Q: What does DD-RSH-CAM with spin-orbit coupling give for monoclinic Na₂HgGeO₄ in #7?
A: The computed band gap is 4.6 eV.

Task: estimate the GW (G0W0 from r2SCAN) result for KF·4H2O in P21/c.
Answer: computed band gap 10.0 eV

Task: estimate the HSE06 hybrid DFT result for HgCdTe2 in I-42d.
Answer: computed band gap 0.8 eV

Task: estimate the r2SCAN meta-GGA result for Cs3Sc8Zr4O8N8 in P321.
Answer: computed band gap 0.0 eV

Task: estimate the r2SCAN meta-GGA result for hexagonal ScW₂AlB₄ in #194.
Answer: computed band gap 0.0 eV

Task: estimate the HSE06 hybrid DFT result for trigonal Ca₄Bi₉CdSbO₃₀ in #143.
Answer: computed band gap 2.5 eV

Task: estimate the HSE06 hybrid DFT result for tetragonal Cd₂SnSiP₄ in #82.
Answer: computed band gap 2.0 eV

Q: What does vdW-DF3-opt2 give for triclinic TiSi₁₅Se₁₆S₁₆ in #1?
A: The computed band gap is 1.7 eV.

Task: estimate the r2SCAN0 result for monoclinic Mg₈(IO₃)(SO₄)₇F in #8.
Answer: computed band gap 8.1 eV

Q: What does HSE06 hybrid DFT give for orthorhombic Cu₂GeSeS₂ in #44?
A: The computed band gap is 0.8 eV.

Task: estimate the HSE06 hybrid DFT result for trigonal CaMgAsI in #164.
Answer: computed band gap 2.5 eV

Task: estimate the r2SCAN meta-GGA result for monoclinic Zr₃TiC₄ in #12.
Answer: computed band gap 0.0 eV

Task: estimate the HSE06 hybrid DFT result for monoclinic Li₃AlVS₄ in #11.
Answer: computed band gap 3.4 eV

Task: estimate the r2SCAN meta-GGA result for rhombohedral La₄Ni₃Ir in #166.
Answer: computed band gap 0.0 eV

Q: What does HSE06 hybrid DFT give for HfTi3O8 in P2/c?
A: The computed band gap is 4.5 eV.

Q: What does HSE06 hybrid DFT give for monoclinic TcSi₂₃O₄₈ in #5?
A: The computed band gap is 2.9 eV.

Q: What does r2SCANh give for monoclinic Ba₂V₂O₇ (barium pyrovanadate) in #12?
A: The computed band gap is 4.7 eV.
Experiment gives Ba2V2O7 (P-1) a band gap of 3.09 eV (powder, UV-visible absorption edge).

Q: What does r2SCAN meta-GGA give for cubic Ti₂FeCo₃Ge₂ in #224?
A: The computed band gap is 0.0 eV.

Q: What does HSE06 hybrid DFT give for triclinic ZrW₂O₈ (zirconium tungstate) in #2?
A: The computed band gap is 2.5 eV.
Experimentally, ZrW2O8 (P213) has a band gap of 4.0 eV.

Task: estimate the r2SCAN+rVV10 result for MgCN2 in R-3m.
Answer: computed band gap 4.2 eV

Q: What does r2SCAN meta-GGA give for Zr2OsPd2Tl2 in I4/mmm?
A: The computed band gap is 0.0 eV.

Task: estimate the HSE06 hybrid DFT result for ZnMo3S4 in P1.
Answer: computed band gap 1.6 eV

Task: estimate the HSE06 hybrid DFT result for tetragonal CsNaSi₂ in #142.
Answer: computed band gap 1.5 eV

Task: estimate the an optimally tuned hybrid with spin-orbit coupling result for chalcopyrite cadmium tin phosphide in #122.
Answer: computed band gap 1.1 eV
In experiments on it, the band gap is 1.2 eV.